Calculated properties

CHGNet 0.3.0 (machine-learned potential) predicts that Cu3TeS3Cl in No. 160 (-1.6% (10-10) biaxial strain) has a mean atomic volume of 20.4 A^3/atom. Experiment gives unstrained Cu3TeS3Cl (R3m) a volume of 20.25 Å³/atom (diffraction). DFT (PBE) gives Sn2Cu3Mn3 in No. 187 a net spin moment of 1.00 μB per atom. DFT (PBE) gives Hf3N2O3 in No. 63 (at 2 GPa) a longest Hf bond length in the first coordination shell of 2.307 Å and a relative volume variation of -1.062 %. DFT (PBE) predicts that Zn4MgSeTe4 in No. 44 (+2.4% [001] uniaxial strain) has an average electron effective mass of 0.10 mₑ. PW91 gives Ni2PI in No. 8 an electronic density of states near the Fermi level (within about 0.2 eV) of 0.662 states/eV per atom. DFT (LDA) predicts that GaLu2P3 in No. 187 (remark: doubtful) has an electronic density of states near the Fermi level (within about 0.2 eV) of 0.251 states/eV per atom. DFT (PBEsol) gives Ru11Rh in Amm2 (+2.4% biaxial strain in the (010) plane, other dimensions held) an electronic density of states near the Fermi level (within about 0.4 eV) of 0.891 states/eV per atom, a ΔE vs. the undeformed cell of 37.70 meV atom⁻¹ and an average of the two in-plane principal stresses (tension taken as positive) of 17.62 GPa. DFT (LDA) predicts that RuCo2Si6 in P-3m1 (remark: doubtful: it includes the strain energy of another functional's geometry) has an enthalpy of formation of -0.50 eV per atom. DFT (PBE) gives Zn2SSe in No. 186 (+3% (0001) biaxial strain) a lowest optical phonon frequency at Γ (imaginary shown as negative) of 44.72 cm-1. DFT (PBEsol) gives Re2SSe3 in No. 156 (remark: doubtful: it includes the strain energy of another functional's geometry) an enthalpy of formation of -0.19 eV per atom. PBE0@PBE gives Ge5SiN8 in No. 82 (+1.2% (001) biaxial strain) a calculated bandgap energy of 4.29 eV. hybrid DFT (HSE06) predicts that TiHfCaBaO6 in No. 216 has a calculated direct band gap of 3.987 eV.